Compound  Space group  Case  Method  Remark  Result  experiment
BaMgAl  I4/mmm  -  DFT-PBEsol  without LO-TO splitting  top optical phonon 293 cm⁻¹  -
Zr2GaS4  P2/m, no. 10  -  SG4  -  energy of formation -1.28 eV per atom  -
SrCaZnGa  F-43m  -  DFT (LDA)  -  density of states within about 0.2 eV of the Fermi level 0.660 states/eV per atom  -
hafnon (HfSiO4)  -  +0.5% uniaxial deformation along [001]  DFT (r2SCAN)  without LO-TO splitting  top optical phonon 1021 cm⁻¹  unstrained HfSiO4 (I41/amd): highest zone-centre phonon 1022 cm⁻¹ (powder, Raman spectroscopy)
ordered Hg0.5Zn0.5S0.5Te0.5  R3m, no. 160  -  Stillinger-Weber (force field)  -  bulk modulus 69 GPa  -
Hf3C2  P-3m1  -  TM  -  volume 14.6 Å³ per atom  -
ZnAl4As4Se  R3m, no. 160  -  DFT (r2SCAN)  -  hole mass (harmonic mean over directions) 0.335 m_e  -
Ta2W2Nb  I4mm, no. 107  -  DFT (r2SCAN)  -  resistivity at 300 K 10.4 μΩ cm  -
rhombohedral Bi  R-3m  +1.5% uniaxial strain along [1-100]  hybrid DFT (HSE06)  without LO-TO splitting  top optical phonon 115 cm⁻¹  unstrained Bi (rhombohedral, R-3m): highest zone-centre phonon 100 cm⁻¹ (inelastic neutron scattering)
PdAuAgIn  I-4m2, no. 119  (100) biaxial strain, ε = -3.6%  hybrid DFT (HSE06)  -  volume 17.1 Å³ per atom  -
AlB4N5  I-4m2, no. 119  -  HSE06+BSE  -  binding energy of the lowest direct exciton 0.381 eV; refractive index at 589 nm with excitons 2.152  -
BaMgAg  I4/mmm  -  DFT (r2SCAN)  -  density of states within about 0.2 eV of the Fermi level 0.738 states/eV per atom; Drude plasma energy (mean over directions) 3.923 eV; Drude plasma energy (in the basal plane) 4.512 eV; Drude plasma energy (along c) 2.332 eV; resistivity times mean free path, ρλ (mean over directions) 19.22 10⁻¹⁶ Ω m²; resistivity times mean free path, ρλ (in the basal plane) 14.87 10⁻¹⁶ Ω m²  -
Ga3SbAs2  I-4m2, no. 119  -  DFT (LDA)  -  lowest optical phonon at the zone centre (negative if imaginary) 57.16 cm⁻¹  -
TiAl3-type TaPd3  -  (001) biaxial strain, ε = +1.5%  WC  -  volume 15.3 Å³ per atom  unstrained TaPd3 (I4/mmm): volume 15.01 Å³/atom (diffraction)
Cu8Co  I4/mmm, no. 139  constrained to the Cu8Al lattice  PET-OMat-S (machine-learned potential)  without LO-TO splitting  top optical phonon 215 cm⁻¹  -
CoIrSb2Te2  P2_1, no. 4  -  DFT-PBEsol  -  transverse speed of sound in a polycrystal 2.842 km/s; elastic Debye temperature 341.0 K  -
Ba2LaRuO6  P-1, no. 2  -  hybrid DFT (HSE06)  not the ground state  largest spin moment on one atom 1.887 μB  ordered moment 1.96 μB (powder, for Ru, neutron diffraction)
Pb2CdSnTe4  R3m  -  DFT (r2SCAN)  -  energy of formation -0.42 eV per atom  -
HfRu3B  Pm-3m, no. 221  -  DFT-PBEsol  -  density of states within about 0.2 eV of the Fermi level 0.572 states/eV per atom; shear modulus (Hill average) 156.6 GPa; Young's modulus (Hill average) 392.1 GPa; elastic constant C11 520.6 GPa; elastic constant C12 134.9 GPa; elastic constant C44 136.2 GPa  -
Al4PN3  Pm-3m, no. 221  -  HISS  doubtful: the cell and its end members may not have kept one structure  energy of mixing from AlN and AlP in the Fm-3m structure 629.5 meV/atom  -
CoGe2  Cmce, no. 64  (001) biaxial strain, ε = -0.75%  DFT (r2SCAN)  -  density of states within about 0.4 eV of the Fermi level 0.382 states/eV per atom; energy relative to the unstrained cell 1.478 meV/atom; mean in-plane stress, positive in tension -2.276 GPa  -
ordered Sn0.25Si0.75  Pmma, no. 51  -1% uniaxial deformation along [001]  DFT-PBEsol  -  volume 23.0 Å³ per atom  -
Sr2CdAgIn2  Cm, no. 8  -  DFT (r2SCAN)  -  density 6.090 g/cm³; mean distance to the nearest neighbour 3.056 Å; mean distance from Ag to its 10 nearest neighbours 3.305 Å; mean distance from Cd to its 10 nearest neighbours 3.331 Å  -
LaPt2Si  R-3m, no. 166  -  DFT-PBEsol  -  resistivity at 300 K 16.5 μΩ cm  -